DFT results

monoclinic Ir3 La6 Pd1 (20-1) in P21/m, No. 11
functional: r2SCAN
work function φ: 2.93 eV

monoclinic Cd1 Cu2 S1 Si1 Te3 in Cm, No. 8
functional: r2SCAN+rVV10
net magnetization: 0.00 μB per atom

triclinic As12 Ge8 Ir1 P4 Zn7 in P1, No. 1
functional: HSEsol
atomic volume: 21.4 Å^3/atom

wurtzite-stannite Cu2MgSiSe4
functional: r2SCAN
net magnetization: 0.00 μB per atom

Li4Mo3O8 in C2
functional: r2SCAN+U
maximum local magnetic moment: 1.06 μB
saturation magnetization: 0.00 T

NbW4 in R-3m, (11-20) surface
functional: r2SCAN
r2SCAN E_ads(H2O, molecular): -0.83 eV

rhombohedral C1 N3 Ti4 in R-3m, No. 166
functional: r2SCAN
net magnetization: 0.00 μB per atom

tetragonal B2 Mo1 Ti2 (201) in P4/mbm, No. 127
functional: r2SCAN
work function φ: 4.20 eV

Hg3TeS2 in C2
functional: derived from a search for surface states (r2SCAN+rVV10)
bulk bandgap retention at the surface with a semilocal functional: 100 %

orthorhombic Al1 Se6 Y3 in Cmc21, No. 36
functional: the study of doping limits (r2SCAN+rVV10, against HSE06's band edges)
n-type Fermi-level limit below EC: 0.016 eV
p-type Fermi-level pinning energy above the valence-band maximum: 0.14 eV

monoclinic HfO2 in P21/c
functional: HSE06
ω of the strongest Raman line (ω > 50 cm⁻¹, HSE06): 499 1/cm
absolute Raman efficiency of the dominant line above 50 cm⁻¹ at the HSE06 level: 69.8 10⁻⁹ per cm and steradian
total Raman scattering efficiency above 50 cm⁻¹ (HSE06, LO modes excluded): 349.8 10⁻⁹ per cm and steradian
area of the most intense Raman band as a percentage of the total spectral area (HSE06): 20 %
HSE06 maximum zone-center phonon frequency without the non-analytical term correction: 774 1/cm
experiment: highest zone-centre phonon = 774 cm⁻¹ (monoclinic, highest Raman-active mode, Raman spectroscopy)

monoclinic Ba1 Cu3 Si2 in C2/m, No. 12
functional: r2SCAN
atomic volume: 17.8 Å^3/atom

MgZn3O4 in Pm-3m
functional: NEVPT2
position of the ³T_2(³F) band of Ni²⁺: 1.105 eV
E(³T_1(F)) of Ni²⁺: 1.88 eV
Ni²⁺ ³A_2 → ³T_1(P) transition energy: 3.44 eV

smithite (AgAsS2) in C2/c, No. 15
functional: HSE06
calculated min. direct gap: 2.39 eV
calculated band gap with SOC: 2.28 eV
experiment: band gap = 1.95 eV (powder, diffuse reflectance absorption edge)

antiperovskite Sr3PbO in Pm-3m
functional: r2SCAN
E_form: -1.67 eV per atom

tetragonal La2 Se4 Sr1 (321) in I-42d, No. 122
functional: r2SCAN+rVV10
γ_surf: 0.80 J/m2

Tm2Sn2O7 in Fd-3m
functional: HSE06
atomic volume: 12.4 Å^3/atom

triclinic Ca32 N32 Nb1 Ti7 in P1, No. 1
functional: r2SCANh
density: 3.16 g/cm3
energy relative to competing phases: 1 meV per atom

rhombohedral B2 Fe1 La1 O6 in R-3, No. 148
functional: r2SCAN+U
density: 4.61 g/cm3
energy relative to competing phases: 25 meV per atom

monoclinic Ca1 Cl4 Pb1 (100) in C2/m, No. 12
functional: r2SCAN+rVV10
γ_surf: 0.09 J/m2

trigonal Mg1 S1 Se1 Zn1 in P3m1, No. 156
functional: r2SCAN
E_form: -1.24 eV per atom

rhombohedral Ga1 Se1 Si1 in R-3m, No. 166, neutral missing selenium atom (v_Se), μ_Se at the Se-rich limit
functional: r2SCAN+D4
formation enthalpy: 3.39 eV

hexagonal Ga2 Pt3 Tm1 in P63/mmc, No. 194
functional: r2SCAN
E_form: -1.05 eV per atom

triclinic Mo1 O48 Pb15 Zr16 in P1, No. 1
functional: r2SCAN
remark: the magnetic order is undecided
maximum local magnetic moment: 2.11 μB
saturation magnetization: 0.04 T
E(lowest non-FM order) − E(FM): -1 meV per magnetic atom